DFT results

When vacancy-ordered double perovskite Cs2PtBr6 in Fm-3m is calculated with hybrid DFT (HSE06), the theoretical bandgap energy is 2.3 eV. Experimentally, Cs2PtBr6 (Fm-3m) has an optical gap of 1.88 eV (powder).

We ran r²SCAN+U on BaFe2O(BO3)2 in R32 and found that its cell volume per atom is 16 Å3/atom.